1. A-type Lu2O3 (space group P-3m1), -0.8% uniaxial strain along [0001]: GGA-PBE volume 13 Å³ per atom [experiment: unstrained Lu2O3 (I213): volume = 14.02 Å³/atom (diffraction)]
2. MgSnP2 (space group Ima2): PBE+D3 volume 29 Å³ per atom
3. Ga2ScB3As6 (space group P3m1): GGA-PBE (remark: doubtful) density of states N(E) averaged over approximately EF ± 0.4 eV 0.221 states/eV per atom
4. Ga3AlO6 (space group Cm), -1.5% biaxial strain in the (001) plane: DFT-LDA computed bandgap 2.9 eV [experiment: Al0.5Ga1.5O3 (alloy, monoclinic beta, C2/m): band gap = 5.15 eV (film, XPS energy loss onset)]
5. Bi2RuFeO6 (space group R3), -1% biaxial strain in the (0001) plane: PET-OMat-S (machine-learned potential) ΔE vs. the undeformed cell 1.799 meV per atom, average in-plane stress (tensile positive) -2.150 GPa
6. PZT 50/50 (Pb2ZrTiO6) (space group P4/mmm): DFT-LDA computed minimum direct band gap 2.151 eV
7. Sc2AgTiN4 (space group P-6m2), -1% biaxial strain in the (0001) plane: GGA-PBE density of states N(E) averaged over approximately EF ± 0.2 eV 0.162 states/eV per atom, ΔE vs. the undeformed cell 2.658 meV per atom, average in-plane stress (tensile positive) -3.223 GPa
8. SrNbO3 (space group P4/mbm), +0.8% uniaxial strain along [001]: DFT-LDA avg. transverse strain εT -0.271 %
9. GeSSe (space group P1): HSE03 computed bandgap 2.2 eV
10. tungsten diselenide (WSe2), 2D sheet: HSE06@PBE computed bandgap 2.0 eV
11. Hg2NF (space group R3m): GGA-PBE computed bandgap 0.0 eV
12. AgNiAsCl (space group R3m), -1.5% biaxial strain in the (0001) plane: GGA-PBEsol density of states N(E) averaged over approximately EF ± 0.2 eV 0.629 states/eV per atom, mean Fermi speed 2.949 10⁵ m/s, ΔE vs. the undeformed cell 2.442 meV per atom, average in-plane stress (tensile positive) -1.456 GPa